First-principles data

We ran PBE+U on RbBiV2O7 (space group Pmc21) and found that its largest spin moment on one atom is 0.000 μB.

We ran PBE on Ta2O5 (space group Cmmm) (+1% biaxial strain in the (100) plane) and found that its lowest optical phonon at the zone centre (negative if imaginary) is -132.4 cm⁻¹, its mean electronic relative permittivity is 5.488 and its long-wavelength refractive index (mean over directions) is 2.343. In experiments on unstrained Ta2O5 (phase not stated), the electronic permittivity is 4.84 (refractive index squared) and the refractive index is 2.27 (at 488 nm).

When Fe7W (space group No. 229) (+1.5% shear, axes [110] and [001]) is calculated with PW91, the net moment is 1.7 μB per atom.

When CrO3V (space group No. 155) ((0001)-plane biaxial strain: -1%) is calculated with PBE, the volume is 10 Å³ per atom.

We ran PBEsol on NiSi2 (space group P-3m1) and found that its volume is 12 Å³ per atom. As measured, NiSi2 (Fm-3m) has a volume of 13.17 Å³/atom (diffraction).

We ran PBE on Al3Ni5 (space group No. 65) (remark: doubtful: the k-mesh, or the interpolation on it, may be too coarse) and found that its density of states within about 0.2 eV of the Fermi level is 0.473 states/eV per atom.

When CdS4Se2Zn5 (space group No. 156) is calculated with MACE-MPA-0+D3(BJ) (machine-learned potential), the elastic constant C44 is 20.96 GPa, the Poisson's ratio (Hill average) is 0.337, the longitudinal speed of sound in a polycrystal is 4.693 km/s, the transverse speed of sound in a polycrystal is 2.328 km/s and the elastic Debye temperature is 279.9 K.

We ran LDA on AgAuInPd3 (space group No. 156) (same cell size and shape as Pd3AgCuIn) and found that its density of states within about 0.2 eV of the Fermi level is 0.335 states/eV per atom.

We ran GFN1-xTB (tight binding) on zinc-blende gallium nitride (space group No. 216) (+1.5% uniaxial deformation along [111]) and found that its lowest optical phonon at the zone centre (negative if imaginary) is 397.1 cm⁻¹.

When B6PtRh5 (space group No. 155) ((0001)-plane biaxial strain: -0.5%) is calculated with PBEsol, the volume is 10 Å³ per atom.

When Ba2LaO6Ta (space group No. 148) ((0001) biaxial strain, ε∥ = +4.5%, ε⊥ = 0) is calculated with PBE (remark: doubtful), the hole mass (harmonic mean over directions) is 2.787 m_e.

When wurtzite cadmium telluride (space group No. 186) is calculated with PBE (remark: without LO-TO splitting), the top optical phonon is 135 cm⁻¹. In experiments on CdTe (F-43m), the highest zone-centre phonon is 141 cm⁻¹ (Raman scattering).

We ran PBE on B6Co21Mn2 (space group No. 225) and found that its largest spin moment on one atom is 2.800 μB.

When In2AlGaAs4 (space group Pm) (+1.5% uniaxial strain along [100]) is calculated with SevenNet-l3i5 (machine-learned potential), the energy relative to the unstrained cell is 1.276 meV/atom and the uniaxial stress, positive in tension is 1.038 GPa.

We ran PET-OMat-S (machine-learned potential) on Co3CuNi4 (space group No. 99) (-1% uniaxial deformation along [100]) and found that its energy relative to the unstrained cell is 0.864 meV/atom and its uniaxial stress, positive in tension is -2.578 GPa.

We ran rSCAN on BaPO3 (space group P21/c) (+1.5% uniaxial strain along [100]) and found that its computed smallest direct gap is 5.783 eV.

We ran PBEsol on Ca3GeO (space group Pm-3m) (on the lattice of Ca3PbO) (remark: doubtful: the gap is so narrow that the bands may be crossed or inverted) and found that its computed band gap is 0.0 eV. In the lab, Ca3GeO (Imma) shows an optical gap of 0.8 eV (from a Tauc plot for a direct gap, at room temperature, by diffuse reflectance, on a pressed powder).

When BiCu2Sb (space group No. 187) is calculated with BLYP, the density of states within about 0.2 eV of the Fermi level is 0.465 states/eV per atom and the mean Fermi velocity is 7.305 10⁵ m/s.

We ran PBE on AuIn3 (space group P42/mnm) and found that its density of states within about 0.4 eV of the Fermi level is 0.413 states/eV per atom.

We ran PBEsol on Mo3W (space group No. 10) and found that its lattice constant a is 2.720 Å, its lattice constant b is 4.438 Å, its lattice constant c is 5.200 Å, its density is 12.67 g/cm³, its mean distance to the nearest neighbour is 2.713 Å and its β of the conventional cell is 100.1 °.

We ran CHGNet 0.3.0 (machine-learned potential) on a two-dimensional crystal of Sb4Se3Te3 (+3% equibiaxial in-plane strain) and found that its energy relative to the unstrained cell is 3.326 meV/atom and its mean in-plane stress, positive in tension is 0.395 N/m.

When O8SiSn3 (space group No. 71) ((001) biaxial strain, ε∥ = +2.25%, ε⊥ = 0) is calculated with MACE-MPA-0 (machine-learned potential), the energy relative to the unstrained cell is 16.92 meV/atom and the mean in-plane stress, positive in tension is 10.05 GPa.

We ran PET-OMat-S+D3(BJ) (machine-learned potential) on AlInN4Sc2 (space group No. 166) (remark: without LO-TO splitting) and found that its top optical phonon is 670 cm⁻¹.

When AlFPbS2 (space group No. 123) is calculated with revPBE, the mean electron mass is 0.14 electron masses.